- Bi2ZnB2O7 [Pba2]: r2SCAN cohesive energy 5.13 eV per atom
- m-gallium(II) telluride: HSEsol calculated direct band gap 1.70 eV; vs measured: band gap = 1.8 eV (layered, 0 K)
- La5Ge3 [P63/mcm]: r2SCAN+D3 La spin magnetic moment m_s 0.15 μ_B
- post-perovskite CaPtO3: B3LYP calculated band gap 3.36 eV
- GdPdBi [F-43m]: r2SCANh calculated direct band gap 0.61 eV; vs measured: band gap = 0.07 eV (polycrystal, thermal activation of resistivity above room temperature)
- cerium copper silicide (CeCu2Si2) [I4/mmm]: r2SCAN0 Ce spin magnetic moment m_s 0.99 μ_B; vs measured: ordered moment = 0.1 μB (for Ce, spin-density wave, stoichiometric, approximate, neutron scattering)
- cubic Laves phase YRh2: PBE0 formation energy -0.87 eV per atom; vs measured: formation enthalpy = -196.2 kJ/mol (powder, direct synthesis calorimetry at 1473 K)
- double perovskite Ba2MgWO6 [Fm-3m], on the r2SCAN structure: HSE06 calculated direct band gap 4.39 eV
- zircon-type ScPO4 [I41/amd]: optB88-vdW lattice parameter a 6.607 angstrom, unit-cell edge length c 5.829 angstrom; vs measured: a = 6.578, c = 5.79 Å (tetragonal)
- In4(P2S6)3 [P21/c]: r2SCAN+D3 calculated direct band gap 2.04 eV
- zinc tantalate (ZnTa2O6) [P42/mnm]: PBEsol cell volume per atom 11.4 Å³/atom; vs measured: ZnTa2O6 (Pbcn): volume = 11.32 Å³/atom (diffraction)
- R-phase BFO: PBEsol C33 142 GPa, C44 35.7 GPa, C66 43.5 GPa; vs measured: C44 = 40 GPa (by acoustic pump-probe spectroscopy, on a single crystal)
- alpha-uranium disilicide: HSE06+D3 lattice parameter a 3.868 angstrom, unit-cell edge length c 14.328 angstrom; vs measured: a = 3.922, c = 14.154 Å (diffraction)
- γ-cuprous iodide: vdW-DF2 TO(Γ) frequency 93.1 cm-1; vs measured: zone-centre TO phonon = 16.6 meV (zincblende, 4 K)
- chalcopyrite ZnGeP2 [I-42d]: HSE06+D3 (remark: the highest of several in any direction) longitudinal-optical (LO) phonon frequency at the Brillouin zone center 430 cm-1
- wurtzite magnesium telluride: HSE06, corrected for spin-orbit coupling calculated band gap 3.02 eV; vs measured: band gap = 3.49 eV (β, wurtzite, direct)